Simulation summary

Compound & Space group & System & measured & Functional & Remark & Result \\
\hline
tetragonal ordered MgSe₀.₅S₀.₅ & P4̄m2 & - & - & DFT-HSE06 & - & calculated smallest direct band-gap energy Eg,dir 3.87 eV \\
trigonal ZnGeTeO₆ & P312 & - & - & DFT-r2SCAN & - & ρ 6.19 g/cm3; ΔE vs. competing phases 5 meV atom⁻¹; energy of cohesion 4.16 eV atom⁻¹ \\
rhombohedral La₇Mo₇O₃₀ & R3̄ & - & - & r2SCAN+U & - & ρ 6.09 g/cm3; ΔE vs. competing phases 1 meV atom⁻¹ \\
tetragonal Co₄Pt & I4/m & - & - & DFT-r2SCAN & - & average volume per atom 11.9 A^3/atom \\
tetragonal Zr₄NiZn(1 0 3) surface & I422 & no spin & - & DFT-r2SCAN & - & surface energy per unit area 1.80 J/m^2 \\
trigonal Cs₃Bi₂Cl₆F₃(0001) surface & P3̄m1 & - & - & DFT-r2SCAN & - & ionization potential (IP) 6.49 eV \\
orthorhombic Sc₃BO₆ & Cmc2₁ & - & - & DFT-HSE06 & - & calculated band gap 5.62 eV \\
CdFe₂O₄ spinel ferrite(1 0 0) surface & - & - & - & r2SCAN+U & - & surface energy per unit area 1.22 J/m^2 \\
Rb2HgSe2 & Ibam & (101) surface & - & r2SCAN+rVV10 & - & surface energy per unit area 0.26 J/m^2 \\
orthorhombic NdZn₃As₃ & Ama2 & - & - & DFT-r2SCAN & - & ρ 6.12 g/cm3; ΔE vs. competing phases -15 meV atom⁻¹ \\
cubic ordered Ga₀.₇₅Al₀.₂₅P & P4̄3m & - & - & DD-r2SCANH with spin-orbit coupling & - & calculated band gap 2.40 eV \\
orthorhombic aluminium oxyfluoride & Pnma & H in an interstitial position (Hᵢ) & - & the study of a defect (r2SCAN, against HSE06's band edges) & - & ΔHf of the defect at EF = E_VBM + Eg/2 in its most favorable growth limit 1.36 eV \\
tetragonal Zn₈PbGe₃Si₄P₁₆ & I4̄ & - & - & r2SCANh & - & calculated band gap 1.66 eV \\
monoclinic Ca₂Fe₇O₁₁ & C2/m & - & - & r2SCAN+U & - & G 74 GPa; modulus of elasticity 192 GPa \\
triclinic Ag₈Hg₃Sn₄WSe₁₆ & P1 & - & - & r2SCAN+rVV10 & - & formation energy per atom -0.20 eV atom⁻¹ \\
orthorhombic Ni₅Pt₆Sn & Immm & - & - & DFT-r2SCAN & - & formation energy per atom -0.18 eV atom⁻¹ \\
hexagonal TiHSe & P6̄m2 & - & - & r2SCAN+rVV10 & - & formation energy per atom -0.83 eV atom⁻¹ \\
cubic ordered Mg₀.₇₅Zn₀.₂₅Se & P4̄3m & - & - & r2SCAN+rVV10 & - & formation energy per atom -1.28 eV atom⁻¹ \\
monoclinic La₃Ni₂Ga₃ & C2/m & - & - & DFT-r2SCAN & - & formation energy per atom -0.59 eV atom⁻¹ \\
tetragonal Ba₆Hf₅S₁₆ & I4/mmm & - & - & r2SCAN+rVV10 & - & formation energy per atom -2.17 eV atom⁻¹ \\
trigonal Sr₂InGe₃ & P3m1 & - & - & DFT-r2SCAN & - & G 26 GPa; modulus of elasticity 65 GPa \\
Ag2CdGeTe2Se2 & C2 & - & - & HSE06+D3 & - & formation energy per atom -0.24 eV atom⁻¹ \\
SrTaRh2 & P4/mmm & (001) surface & - & DFT-r2SCAN & - & surface energy per unit area 0.47 J/m^2 \\
L-Mg₂NF & - & - & - & a hybrid's calculation of manganese's light (HSE06 ΔSCF on r2SCAN+U's structure, scaled to measurement) & - & Mn²⁺ emission energy 1.805 eV \\
orthorhombic ThNb₂N₄ & Cmcm & - & - & DFT-r2SCAN & - & net spin moment 0.00 Bohr magnetons per atom \\
monoclinic arsenic(II) sulfide & C2/c & - & As4S4 (realgar, P21/c): density = 3.56 g/cm³ (298 K) & r2SCAN+rVV10 & - & ρ 3.54 g/cm3; ΔE vs. competing phases -8 meV atom⁻¹; energy of cohesion 3.23 eV atom⁻¹ \\
rhombohedral In₃Te₂(0001) surface & R3̄m & - & - & RPBE & - & surface energy per unit area 0.09 J/m^2 \\
monoclinic ordered In₀.₇₅Al₀.₂₅N & Cm & Be in an interstitial position (Beᵢ) & - & DFT-r2SCAN & may include the filling of a band & E_bind (single Be interstitial) -1.33 eV \\
monoclinic Na₂MgHfO₄ & P2/m & - & - & DFT-r2SCAN & - & formation energy per atom -2.84 eV atom⁻¹ \\
CdGa4Sb4S & R3m & - & - & HSE06+D3 & - & calculated band gap 0.87 eV \\
orthorhombic thallium magnesium chloride & Pnma & - & - & r2SCAN+U, scaled to measurement & - & r²SCAN+U emission energy Eem of Mn²⁺ 2.10 eV \\
GdFe2Ge2 & I4/mmm & - & - & DFT-r2SCAN & - & average volume per atom 16.9 A^3/atom \\